{"formula": "silver gallium telluride (AgGaTe2)", "sg": "I-42d", "xc": "DFT (LDA)", "atomic volume [Å^3/atom]": 29.5, "measured": "volume 29.51 Å³/atom (diffraction)"}
{"formula": "CuNi2Sn", "sg": "Fm-3m", "xc": "PET-OMat-S (machine-learned potential)", "atomic volume [Å^3/atom]": 13.3, "measured": "volume 13.05 Å³/atom (diffraction)"}
{"formula": "Ba2YInSe5", "sg": "Cmc2_1", "case": "-1% biaxial strain in the (001) plane", "xc": "DFT-r2SCAN", "average electron effective mass [m₀]": 0.25}
{"formula": "CoPdNi", "sg": "P3m1", "xc": "DFT-PBE", "enthalpy of formation [eV per atom]": 0.07}
{"formula": "Ba2PbSnO6", "sg": "P4/mmm", "xc": "MACE-MPA-0 (machine-learned potential)", "atomic volume [Å^3/atom]": 15.6}
{"formula": "ZrPtS2Se2", "sg": "P3m1", "xc": "HSE06@PBE", "theoretical minimum vertical band gap [eV]": 2.007}
{"formula": "Ca3ZnO4", "sg": "P4/mmm", "xc": "SevenNet-l3i5 (machine-learned potential)", "softest optical mode frequency at q = 0 (negative if unstable) [cm^-1]": -162.4}
{"formula": "Sn4PbSi3", "sg": "Pmm2", "case": "on the lattice of Sn4GeSi3", "xc": "DFT-r2SCAN", "nearest-neighbor distance averaged over all atoms [angstrom]": 2.552, "avg. NN distance at the Pb site (4 neighbors) [angstrom]": 2.772}
{"formula": "KTaS3", "sg": "Pm-3m", "xc": "revTPSS", "atomic volume [Å^3/atom]": 22.8}
{"formula": "Ba3Ti2SnO9", "sg": "Cmmm", "case": "-3% biaxial strain in the (001) plane, other dimensions held", "xc": "DFT-r2SCAN", "average electron effective mass [m₀]": 1.85}
{"formula": "Ni2SnP", "sg": "Pnma", "xc": "DFT-PBE", "net spin moment [Bohr magnetons per atom]": 0.00}
{"formula": "Rb5PBr2", "sg": "P4/mmm", "xc": "DFT-r2SCAN", "theoretical band gap [eV]": 0.70}
{"formula": "K2ZrWO6", "sg": "P4/mmm", "case": "-1.6% biaxial strain in the (100) plane", "xc": "DFT-PBE", "electronic DOS in a window of about ±0.2 eV centered on the Fermi energy [states/eV per atom]": 0.104, "energy relative to the unstrained structure [meV/atom]": 8.148, "average in-plane normal stress (+ tensile, − compressive) [GPa]": -6.335}
{"formula": "titanium dioxide (TiO2)", "sg": "Pnma", "case": "-1.5% biaxial strain in the (001) plane", "xc": "DFT-PBEsol", "softest optical mode frequency at q = 0 (negative if unstable) [cm^-1]": 30.16, "average ε∞": 4.356, "n_avg (long-wavelength limit, mean over directions)": 2.087, "measured": "unstrained TiO2 (anatase, I41/amd): refractive index 2.52 (powder, pigment); unstrained TiO2 (rutile, P42/mnm): electronic permittivity 7.37 (weighted mean over directions)"}
{"formula": "IrNiGeSi", "sg": "Pm", "case": "-0.75% biaxial strain in the (001) plane", "xc": "rev-vdW-DF2", "electronic DOS in a window of about ±0.2 eV centered on the Fermi energy [states/eV per atom]": 0.356, "energy relative to the unstrained structure [meV/atom]": 1.396, "average in-plane normal stress (+ tensile, − compressive) [GPa]": -2.071}
{"formula": "GeSn3O8", "sg": "P-4m2", "xc": "PW91", "orientationally averaged effective hole mass (harmonic average) [m₀]": 2.462}
{"formula": "magnesium aluminate spinel", "sg": "Fd-3m", "xc": "DFT-PBEsol", "total energy with respect to the R3m structure [meV/atom]": -51.47}
{"formula": "rocksalt cadmium selenide", "xc": "rSCAN", "remark": "doubtful", "electronic DOS in a window of about ±0.2 eV centered on the Fermi energy [states/eV per atom]": 0.067}
{"formula": "Nb3WO8", "sg": "P2/m", "case": "at 5 GPa", "xc": "MACE-MPA-0 (machine-learned potential)", "atomic volume [Å^3/atom]": 12.1}
{"formula": "diamond cubic Si", "sg": "Fd-3m", "xc": "DFT-PBE", "isotropic Poisson ratio (VRH)": 0.216, "empirical Vickers hardness estimate [GPa]": 9.394, "polycrystalline longitudinal sound velocity [km s⁻¹]": 8.681, "aggregate shear-wave velocity VS [km s⁻¹]": 5.222, "θD^el [K]": 628.9, "measured": "Poisson's ratio 0.23 (polycrystal), Knoop hardness 1150 kgf/mm² (cubic, 298 K), longitudinal speed of sound 9.1 km/s, transverse speed of sound 5.32 km/s (298 K, quasi-isotropic), Debye temperature 645 K (compiled low-temperature limit)"}
{"formula": "zinc metastannate (ZnSnO3)", "sg": "R32", "case": "-2.4% biaxial strain in the (0001) plane", "xc": "RPBE", "theoretical band gap [eV]": 1.16, "measured": "ZnSnO3 (phase not stated): band gap 3.5 eV (1e+20 carriers per cm³)"}
{"formula": "Sr2SnTiO6", "sg": "Pmm2", "xc": "DFT (LDA)", "enthalpy of formation [eV per atom]": -3.05}
{"formula": "cubic perovskite calcium zirconate", "xc": "DFT-r2SCAN", "average electron effective mass [m₀]": 0.53}
{"formula": "In2AlGaO6", "sg": "Imm2", "xc": "MACE-MPA-0 (machine-learned potential)", "enthalpy of formation [eV per atom]": -2.12}
{"formula": "W2SeTe3", "sg": "P3m1", "xc": "rev-vdW-DF2", "theoretical density [g/cm^3]": 9.502, "nearest-neighbor distance averaged over all atoms [angstrom]": 2.677, "a-axis lattice constant [angstrom]": 3.476, "lattice constant c [angstrom]": 13.86, "avg. NN distance at the W site (6 neighbors) [angstrom]": 2.691}
{"formula": "theta-alumina", "case": "+3% shear strain between [010] and [100]", "xc": "HSE06@PBE", "theoretical band gap [eV]": 6.65, "measured": "unstrained Al2O3 (θ, C2/m): band gap 7.4 eV"}
{"formula": "HfTaSi", "sg": "Pnma", "xc": "SevenNet-l3i5 (machine-learned potential)", "remark": "without LO-TO splitting", "highest-frequency Γ mode without LO–TO splitting [cm^-1]": 379}
{"formula": "NiAu", "sg": "R-3m", "case": "-3% biaxial strain in the (0001) plane", "xc": "DFT-PBE", "atomic volume [Å^3/atom]": 14.2}
{"formula": "platinum disulfide (PtS2)", "sg": "P-3m1", "xc": "PBE+D3(BJ)", "theoretical density [g/cm^3]": 8.316, "nearest-neighbor distance averaged over all atoms [angstrom]": 2.392, "a-axis lattice constant [angstrom]": 3.579, "lattice constant c [angstrom]": 4.664, "avg. NN distance at the S site (3 neighbors) [angstrom]": 2.392, "measured": "density 7.85 g/cm³ (hexagonal, 298 K), a = 3.543, c = 5.039 Å (Cd(OH)2 type, 293 K, X-ray powder diffraction)"}
{"formula": "ZrRuN2", "sg": "P4/mmm", "xc": "DFT-r2SCAN", "electronic DOS in a window of about ±0.2 eV centered on the Fermi energy [states/eV per atom]": 0.559, "Fermi-surface average of vF [10⁵ m/s]": 3.434, "spin polarization near the Fermi level [%]": -48.70, "highest spin moment of any atom [μB]": 0.352}
{"formula": "Zn4ZrP2As2", "sg": "P4/mmm", "case": "+2% biaxial strain in the (001) plane", "xc": "DFT-PBEsol", "electronic DOS in a window of about ±0.2 eV centered on the Fermi energy [states/eV per atom]": 0.164, "energy relative to the unstrained structure [meV/atom]": 6.973, "average in-plane normal stress (+ tensile, − compressive) [GPa]": 2.965}
{"formula": "TiZrTe4", "sg": "P2/m", "xc": "rev-vdW-DF2", "minimum first-shell distance around Ti [angstrom]": 2.790, "distance from titanium to the furthest atom in its first coordination sphere [angstrom]": 2.808}